Simulation summary

rSCAN predicts that carobbiite (KF) has a cell volume per atom of 19 Å³/atom. Experiment gives it a volume of 19.11 Å³/atom (diffraction).
PET-MAD-S 1.6 (machine-learned potential) gives AuCu3-type ScIn3 (Pm-3m) a cell volume per atom of 23 Å³/atom. Experiment gives it a volume of 22.18 Å³/atom (diffraction).
DFT (PBEsol) predicts that Y2TlAg (Fm-3m, cubic) has a cell volume per atom of 25 Å³/atom.
MEAM (force field) predicts that rock-salt TiN (+0.5% biaxial strain in the (110) plane) has a cell volume per atom of 10 Å³/atom. When unstrained TiN (Fm-3m) is measured, the volume is 9.49 Å³/atom (diffraction).
Stillinger-Weber (force field) predicts that Zn2SSe (P-4m2, tetragonal) has a cell volume per atom of 21 Å³/atom.
DFT (PBE) predicts that B1 ScAs (at 2 GPa) has a cell volume per atom of 20 Å³/atom. Experiment gives ScAs (Fm-3m) at ambient pressure a volume of 20.39 Å³/atom (diffraction).
DFT (PBEsol) gives NiCuAl2 (P4/mmm) a cell volume per atom of 12 Å³/atom.
PET-MAD-S 1.6 (machine-learned potential) predicts that NaCl-type BaSe (-1% uniaxial strain along [110]) has a cell volume per atom of 36 Å³/atom. In the lab, unstrained BaSe (Fm-3m) shows a volume of 35.94 Å³/atom (diffraction).
GFN1-xTB (tight binding) predicts that Ge5Si (P3m1, trigonal) (+0.75% biaxial strain in the (11-20) plane) has a cell volume per atom of 24 Å³/atom.
DFT (PBE) predicts that rhombohedral Al4C3 (at 5 GPa) has a cell volume per atom of 11 Å³/atom. Measurements on Al4C3 (R-3m) at ambient pressure find a volume of 11.42 Å³/atom (diffraction).
PET-OMAD-S (machine-learned potential) gives HgBeS2 (R3m, rhombohedral) a cell volume per atom of 19 Å³/atom.
rigid-ion Morse (force field) gives perovskite BaSnO3 (at 10 GPa) a cell volume per atom of 13 Å³/atom. As measured, BaSnO3 (Pm-3m) at ambient pressure has a volume of 13.87 Å³/atom (diffraction).
PET-OMAD-S (machine-learned potential) gives WMoN (I-4m2, tetragonal) a cell volume per atom of 12 Å³/atom.
DFT-LDA gives NiAs-type PdSb (+3% biaxial strain in the (0001) plane) a cell volume per atom of 21 Å³/atom. As measured, unstrained PdSb (P63/mmc) has a volume of 20.10 Å³/atom (diffraction).
TPSS predicts that cooperite (PtS) (at 10 GPa) has a cell volume per atom of 18 Å³/atom. In experiments on PtS (P42/mmc) at ambient pressure, the volume is 18.36 Å³/atom (diffraction).
DFT-LDA predicts that D022 VAl3 (+3% uniaxial strain along [110]) has a cell volume per atom of 14 Å³/atom.
DFT (PBEsol) gives NbAs (P63/mmc) a cell volume per atom of 17 Å³/atom. When NbAs (I41md) is measured, the volume is 17.39 Å³/atom (diffraction).
MACE-MPA-0 (machine-learned potential) predicts that RuB2-type OsB2 (+2.4% biaxial strain in the (010) plane) has a cell volume per atom of 9 Å³/atom. Experiment gives unstrained OsB2 (Pmmn) a volume of 9.14 Å³/atom (diffraction).
DFT (PBEsol) predicts that ZrNbC2 (P4/mmm, tetragonal) (1 + 1 superlattice) has a cell volume per atom of 12 Å³/atom.
PBE+D3(BJ) predicts that 3C-SiC (+1% biaxial strain in the (001) plane) has a cell volume per atom of 10 Å³/atom. When unstrained SiC (F-43m) is measured, the volume is 10.35 Å³/atom (diffraction).
DFT (PBE) gives BSb (F-43m) a cell volume per atom of 18 Å³/atom.
DFT (PBEsol) gives Ta3V (Fm-3m, cubic) a cell volume per atom of 17 Å³/atom.
DFT (PBE) gives BeTe (F-43m) a cell volume per atom of 23 Å³/atom.
DFT (PBEsol) gives cubic Laves phase CaNi2 a cell volume per atom of 15 Å³/atom.